DFT results

r2SCAN run on diamond cubic Si (Fd-3m) finished: lattice constant a = 5.441 Å; vs experimental value: a = 5.43 Å (298 K)
PBE run on α-strontium metasilicate finished: volume = 15.3 Å³/atom; vs experimental value: volume 14.87 Å³/atom (293 K, diffraction)
RPBE run on BaMgF4 (Cmc21) finished: lattice constant a = 4.204 Å, lattice constant b = 15.344 Å, lattice constant c = 6.009 Å; vs experimental value: a = 4.127, b = 14.514, c = 5.82 Å (250 K, diffraction, on the paper's own axes)
vdW-DF3-opt2 run on osmium (P63/mmc) finished: isotropic shear modulus = 269 GPa, isotropic Young's modulus = 664 GPa, isotropic Poisson's ratio = 0.234, elastic constant C11 = 759 GPa, elastic constant C12 = 232 GPa, elastic constant C13 = 228 GPa; vs experimental value: shear modulus 275.2 GPa (single crystal, Hill average of measured single-crystal constants), Young's modulus 620 GPa (hexagonal, 298 K), Poisson's ratio 0.25 (hexagonal, 293 K), C11 749.5 GPa (single crystal, 300 K), C12 229.9 GPa (single crystal, 300 K), C13 217.8 GPa (single crystal, 300 K)
PBE0 run on manganese(II) niobate (Pbcn) finished: calculated least direct gap = 4.65 eV
PET-OMat, harmonic, on a structure that the potential relaxed and DFT didn't run on zinc-blende CdTe (F-43m) (remark: without LO-TO splitting) finished: highest zone-center phonon frequency = 130 cm-1; vs experimental value: highest zone-centre phonon 141 cm⁻¹ (Raman scattering)
BLYP run on BaCuB2O5 (C2) finished: volume = 14.2 Å³/atom; vs experimental value: volume 13.04 Å³/atom (diffraction)
r2SCAN+rVV10 run on CdCl2-type nickelous iodide (R-3m) finished: cohesive energy = 2.94 eV per atom; vs experimental value: cohesive energy 2.48 eV per atom (heats of formation)
revTPSS run on C14 Laves phase TiCr2 finished: net magnetic moment = 0.00 μB/atom
r2SCAN0 run on NbMn2 (P63/mmc) finished: formation energy = 0.15 eV/atom; vs experimental value: formation enthalpy -45.2 kJ/mol (at 298 K, by drop calorimetry)
PBEsol run on tungsten(IV) chloride (C2/m) finished: calculated least direct gap = 0.30 eV
PBEsol run on scheelite-type barium tungsten oxide (I41/a) finished: bulk modulus = 63 GPa; vs experimental value: bulk modulus 57 GPa (scheelite, powder x-ray diffraction under pressure)
rev-vdW-DF2 run on wurtzite cuprous hydride finished: elastic constant C33 = 151 GPa, elastic constant C44 = 33.0 GPa, elastic constant C66 = 32.3 GPa
r2SCAN+D3 run on lithium zinc nitride (F-43m) finished: lattice constant a = 4.831 Å; vs experimental value: a = 4.877 Å (fluorite type)
PBE+D3 run on thio-LISICON Li4GeS4 finished: volume = 17.7 Å³/atom; vs experimental value: volume 18.59 Å³/atom (diffraction)
r2SCAN0 run on holmium orthocobaltite (Pnma), r2SCAN+U relaxed structure (remark: 4f levels left out) finished: calculated least direct gap = 4.54 eV
vdW-DF2 run on GdFe3(BO3)4 (R32) finished: volume = 10.7 Å³/atom; vs experimental value: volume 9.87 Å³/atom (297 K, diffraction)
vdW-DF2 run on Bi2Fe4O9 (Pbam) finished: formation energy = -1.53 eV/atom
vdW-DF-cx run on cubic perovskite strontium metagermanate finished: elastic constant C33 = 314 GPa, elastic constant C44 = 151 GPa, elastic constant C66 = 151 GPa
vdW-DF3-opt2 run on La3LuSe6 (Pnnm) finished: calculated band gap = 0.33 eV; vs experimental value: band gap 1.26 eV (powder, diffuse reflectance)
r2SCANh run on KEuPSe4 (P21/m) finished: volume = 30.0 Å³/atom; vs experimental value: volume 29.30 Å³/atom (173 K, diffraction)
vdW-DF-cx run on skutterudite cobalt triantimonide finished: volume = 22.9 Å³/atom; vs experimental value: volume 23.05 Å³/atom (diffraction)
HISS run on monoclinic strontium chromate(VI), using the r²SCAN-relaxed structure finished: calculated least direct gap = 4.92 eV
rev-vdW-DF2 run on Cs2HgSe2 (Pbam) finished: volume = 40.4 Å³/atom; vs experimental value: volume 39.83 Å³/atom (100 K, diffraction)
AM05 run on mercury(II) sulfate (Pmn21) finished: lattice constant a = 6.501 Å, lattice constant b = 4.936 Å, lattice constant c = 4.974 Å; vs experimental value: a = 6.581, b = 4.785, c = 4.821 Å (diffraction, on the paper's own axes)
PBE run on A-type dipraseodymium trioxide finished: formation energy = -3.23 eV/atom; vs experimental value: formation enthalpy -432.5 kcal/mol (hexagonal, 298 K)
BLYP run on C49 zirconium disilicide finished: isotropic shear modulus = 78.1 GPa, isotropic Young's modulus = 189 GPa, isotropic Poisson's ratio = 0.208, elastic constant C11 = 202 GPa, elastic constant C12 = 62.4 GPa, elastic constant C13 = 65.2 GPa; vs experimental value: Young's modulus 234.8 GPa (ceramic, 293 K, hot pressed, grain size 20-30 um), Poisson's ratio 0.22
revPBE run on Be (P63/mmc) finished: elastic constant C33 = 367 GPa, elastic constant C44 = 160 GPa, elastic constant C66 = 139 GPa; vs experimental value: C33 336.4 GPa (single crystal, 298 K, adiabatic), C44 162.5 GPa (single crystal, 298 K, adiabatic), C66 132.8 GPa (hcp, 300 K)
B3LYP run on LHO pyrochlore finished: formation energy = -3.89 eV/atom
PBE run on α-disodium molybdate finished: formation energy = -2.08 eV/atom; vs experimental value: formation enthalpy -1468.1 kJ/mol (298 K)
LC-ωPBE run on K2Mn(SO4)2·2H2O (P-1), r2SCAN+U relaxed structure finished: calculated band gap = 11.50 eV
BEEF-vdW run on dwornikite (NiSO4·H2O) finished: volume = 10.1 Å³/atom; vs experimental value: volume 9.52 Å³/atom (273 K, diffraction)